First-principles data

| compound | symmetry | case | method | remark | highest-frequency Γ mode without LO–TO splitting [1/cm] | experiment |
|---|---|---|---|---|---|---|
| Fr2KLuI6 | Fm-3m | - | r2SCAN meta-GGA | without LO-TO splitting | 144 | - |
| InAl3N3As | R3m | +1.5% biaxial strain in the (0001) plane | DFT (PBEsol) | doubtful: the k-mesh, or the interpolation on it, may be too coarse; without LO-TO splitting | 712 | - |
| LuN | F-43m | - | PET-MAD-S 1.6 (machine-learned potential) | without LO-TO splitting | 479 | LuN (Fm-3m): highest zone-centre phonon 273 cm⁻¹ (film, far-infrared FTIR) |
| Y$_{2}$SbTe | No. 123 | at the lattice parameters of In$_{2}$SbTe | r2SCAN meta-GGA | without LO-TO splitting | 188 | - |